Simulation summary

crystal; symmetry; system; experiment; theory; remark; result
anatase HfO2; -; +1% (001) biaxial strain, out-of-plane dimension fixed; unstrained HfO2 (P21/c): highest zone-centre phonon = 773 cm⁻¹ (Raman scattering); r2SCAN; without LO-TO splitting; maximum zone-center phonon frequency (no LO-TO splitting) 636 cm⁻¹
BaCa2PAs; P4mm; -; -; PBE; -; "polycrystalline shear modulus in the Voigt-Reuss-Hill approximation 9.28 GPa; Young's modulus (Voigt–Reuss–Hill average) 25.07 GPa; elastic constant C11 53.82 GPa; elastic constant C12 9.93 GPa; elastic constant C13 21.09 GPa"
SnSi3; Fmm2; biaxially strained by +0.75% in the (010) plane; -; SevenNet-l3i5 (machine-learned potential); -; atomic volume 25.2 Å³ per atom
Ru3Ni; Cmc21; -2% uniaxial strain along [001]; -; PBE; -; "a 8.530 Å; cell parameter along the b axis 5.360 Å; c 4.558 Å; ρ_calc 11.54 g cm⁻³; avg. NN distance r_NN 2.614 Å; shortest Ni–X distance (X in the first shell) 2.622 Å"
TiNbSi2; Pmmm; -; -; PW91; -; formation energy -0.42 eV per atom
IrSbS; Pca21; -; volume = 18.23 Å³/atom (diffraction); PBEsol; -; atomic volume 18.3 Å³ per atom
HgBi3; I4/mmm; -; -; WC; doubtful: it includes the strain energy of another functional's geometry; formation energy 0.09 eV per atom
IrPt2PdSi4; Pm; uniaxial strain ε = -0.5% along [010]; -; PBEsol; -; "a 5.494 Å; cell parameter along the b axis 3.533 Å; c 5.996 Å; ρ_calc 11.43 g cm⁻³; avg. NN distance r_NN 2.408 Å; shortest Pd–X distance (X in the first shell) 2.398 Å"
LaLuO3; P3m1; -; LaLuO3 (Pnma): optical gap = 5.6 eV (at an unstated temperature, on a single crystal); HSEsol; -; calculated direct band gap 5.804 eV
CuHgSBr; Pmma; biaxially strained by +2% in the (100) plane; unstrained CuHgSBr (Pmma): volume = 23.77 Å³/atom (diffraction); PET-MAD-S 1.6 (machine-learned potential); -; atomic volume 24.5 Å³ per atom
Ba2FeTaO6; P4/mmm; uniaxial strain ε = -1.5% along [110]; -; CHGNet 0.3.0 (machine-learned potential); not the ground state; "strain-induced change in total energy 1.732 meV per atom; σ (uniaxial, tension positive) -2.654 GPa"
ZnCdO2; P4/mmm; under 12 GPa; -; PBEsol; -; atomic volume 10.9 Å³ per atom